Calculated properties

Calculations on InAlPAs (No. 25) with DFT-r2SCAN yield a cell volume per atom of 24 Å3/atom.
With DFT-HSE06, we obtain for SrCu2In5 (No. 12) a cell volume per atom of 23 Å3/atom.
Calculations on In4Al3Sb6As (No. 160) with SCAN+rVV10 yield a cell volume per atom of 31 Å3/atom.
When BeO (P63mc) at ambient pressure is measured, the volume is 6.90 Å³/atom (diffraction). Calculations on BeO (No. 223) (at 5 gigapascals) with PBEsol+D3(BJ) yield a cell volume per atom of 8 Å3/atom.
With GFN1-xTB (tight binding), we obtain for TaTi5C3 (No. 157) a cell volume per atom of 12 Å3/atom.
With r2SCAN-L, we obtain for ZnInGa (P4/nmm) a cell volume per atom of 20 Å3/atom.
Calculations on RuCu4 (No. 139) with DFT-r2SCAN yield a cell volume per atom of 12 Å3/atom.
With MS1, we obtain for SrSc2O4 (No. 40) a cell volume per atom of 18 Å3/atom.